DFT results

Formula & Symmetry & System & Theory & Remark & Result & measured \\
\hline
HfV2SiC4 & P3m1 & at 8 GPa & HSE06 & - & density of states within about 0.2 eV of the Fermi level 0.255 states/eV per atom & - \\
RuBaSbO$_{6}$ & P312, trigonal & - & HSE06 & - & largest spin moment on one atom 2.142 μB & - \\
AlPd$_{3}$Mn$_{2}$ & P4mm, tetragonal & (001)-layered antiferromagnetic order & PBEsol & - & computed band gap 0.00 eV & - \\
Pb$_{3}$Au$_{2}$ & P6$_{3}$/mmc, hexagonal & (0001) plane strained biaxially by -0.5% & r2SCAN & - & density of states within about 0.2 eV of the Fermi level 0.469 states/eV per atom; energy relative to the unstrained cell 0.112 meV/atom; mean in-plane stress, positive in tension -0.224 GPa & - \\
ReCaF$_{6}$ & R$\bar{3}$m, rhombohedral & - & PBEsol & doubtful: the cell is unstable against strain in DFT & elastic constant C11 -8.79 GPa; elastic constant C12 155.2 GPa; elastic constant C13 48.83 GPa; elastic constant C33 136.5 GPa; elastic constant C44 -48.08 GPa & - \\
C8H8OS2 & P-1 & +1.5% biaxial strain in the (001) plane & HSE06+D3(BJ) & - & mean electron mass 4.44 m_e & - \\
B19 RhMo & - & [100] axis strained uniaxially by +1.2% & vdW-DF-cx & - & computed band gap 0.00 eV & unstrained RhMo (phase not stated): band gap = 0 eV (a metal, no gap) \\
W$_{3}$Zr$_{2}$Nb$_{3}$ & Immm, orthorhombic & constrained to the Nb$_{3}$V$_{2}$W$_{3}$ lattice & HSE06 & - & computed band gap 0.00 eV & - \\
BaZrN2 & P4/nmm & +1.5% uniaxial strain along [001] & PBEsol & - & computed band gap 0.97 eV & unstrained BaZrN2 (P4/nmm): band gap = 1.97 eV (polycrystal, optical absorption edge) \\
CoFeCrYC & Pmmm, orthorhombic & (001) plane strained biaxially by -4.5% & PBEsol+DMFT & - & largest lasting moment of a d shell in the paramagnet 1.218 μB; largest instantaneous moment of a d shell 2.260 μB; mass enhancement of the quasiparticles 2.104 & - \\
MnSn6 & Cmcm & at 3 GPa & r2SCAN & - & volume 24.2 Å³/atom & - \\
SnPdV$_{6}$ & P3, trigonal & - & PET-OMAD-S (machine-learned potential) & - & energy of formation -0.12 eV/atom & - \\